Computed values

NiCuAl2 (P4/mmm)
functional: PBEsol
θD from the mean sound velocity: 492.0 K

β-LiAl (Fd-3m), biaxial ε∥ = -1%, (001) plane
functional: r2SCAN
V/N: 15.8 Å³/atom

NbWCo6 (P-6m2)
functional: PBEsol
formation energy per atom: -0.19 eV/atom

YTe (P-6m2), in the ZrTe lattice
functional: PBEsol
mean distance to the closest neighbouring atom: 2.894 angstrom
avg. NN distance at the Y site (6 neighbors): 2.894 angstrom

TiTaCo6 (P-6m2)
functional: PBE
DOS within ~0.2 eV of EF: 1.130 states/eV per atom

HfS2 (P21/c)
functional: PBEsol
G_VRH: 44.41 GPa
Hill-averaged Young's modulus: 111.5 GPa
Poisson's ratio (Hill): 0.255
polycrystalline longitudinal sound velocity: 4.413 km/s
speed of sound (shear waves, polycrystal): 2.532 km/s

NbTa2VC4 (P4/mmm)
functional: PBEsol
remark: without LO-TO splitting
maximum zone-center phonon frequency (no LO-TO splitting): 657 1/cm

Pd
functional: BLYP
DOS within ~0.2 eV of EF: 2.348 states/eV per atom
Fermi velocity averaged over the Fermi surface: 2.563 10⁵ m/s
G_VRH: 27.63 GPa
Hill-averaged Young's modulus: 77.55 GPa
elastic stiffness c11: 153.3 GPa
elastic stiffness c12: 123.9 GPa
experimental value: shear modulus 46.1 GPa (fcc), Young's modulus 121 GPa, C11 227.1 GPa (cubic, single crystal), C12 175.2 GPa (280 K)

chalcopyrite MgGeP2
functional: PBEsol
remark: without LO-TO splitting
maximum zone-center phonon frequency (no LO-TO splitting): 381 1/cm

wurtzite MgSe (P63mc)
functional: PBEsol
calculated band gap: 2.52 eV
experimental value: MgSe (zinc blende, F-43m): band gap 4.05 eV (300 K)

Ge, biaxial ε∥ = +0.75%, (001) plane
functional: GFN1-xTB (tight binding)
V/N: 24.6 Å³/atom
experimental value: unstrained Ge (Fd-3m): volume 22.63 Å³/atom (diffraction)

MgZnO2 (P-6m2), biaxial ε∥ = -3%, (0001) plane
functional: PBE
calculated smallest direct gap: 2.061 eV
experimental value: MgZnO2 (alloy, P63mc): band gap 4.5 eV (film)